Measurements on In0.5Al0.5P (alloy, F-43m) find a smallest direct gap of 2.69 eV (film, 5 K). the CuPt-ordered In0.5Al0.5P(11-20) surface (R3m, No. 160) (thickness t = 8.1 Å) was studied in r²SCAN+SOC, where its computed Eg equals 1.79 eV.
Within r²SCAN+rVV10, the YScN2(110) surface (P4/mmm, No. 123) (thickness t = 7.1 Å) is found to have a computed Eg of 0.54 eV.
antiperovskite Ca3SnO was studied in r²SCANh, where its computed Eg equals 0.49 eV.
Within PBE+D4, CsRbI2 (R-3m) is found to have a computed Eg of 3.81 eV.
Within rev-vdW-DF2, ordered W0.25Mo0.75O3 (Amm2, No. 38) (remark: doubtful: the gap is so narrow that the bands may be crossed or inverted) is found to have a computed Eg of 0.13 eV.
Cs3SnPb2I9 (P-3m1, No. 164) was studied in HSEsol, where its computed Eg equals 1.40 eV.
Measurements on CsI (Pm-3m) find a band gap of 6.0 eV (approximate, undoped). B2 cesium iodide was studied in PBE0@PBE, where its computed Eg equals 5.70 eV.
Within PBE+D3(BJ), InGa5Te5Se (Cm, No. 8) is found to have a computed Eg of 0.52 eV.
A sheet of 2H-vanadium disulfide (thickness of 2 layers) was studied in rev-vdW-DF2, where its computed Eg equals 0.00 eV.
Within HSE06@PBE, the ordered Ga0.6Al0.4P0.8As0.2(100) surface (Imm2, No. 44) (thickness t = 3.9 Å) is found to have a computed Eg of 2.72 eV.
Within WC, Cs2SnGeBr3Cl3 (Pmmm) (remark: doubtful: the gap is so narrow that the bands may be crossed or inverted) is found to have a computed Eg of 0.05 eV.
Experimentally, bulk Ti (P63/mmc) has a band gap of 0 eV (a metal, no gap). Within RPBE, the α-titanium(0001) surface (P6_3/mmc, No. 194) (thickness t = 18.6 Å) is found to have a computed Eg of 0.00 eV.
PbCdBr4 (P2/m, No. 10) was studied in rev-vdW-DF2, where its computed Eg equals 2.57 eV.
the ordered Ga0.5Al0.5Sb(11-20) surface (R3m, No. 160) (thickness t = 10.9 Å) was studied in DFT (PBE), where its computed Eg equals 0.53 eV.
Within DFT (PBEsol), the NaAuPb(110) surface (Fmmm, No. 69) (thickness t = 4.9 Å) is found to have a computed Eg of 0.00 eV.
Experiment gives bulk NbN (Fm-3m) a band gap of 0 eV (a metal, no gap). the WC-type niobium nitride(11-20) surface (P-6m2, No. 187) (thickness t = 4.4 Å) was studied in DFT-LDA, where its computed Eg equals 0.00 eV.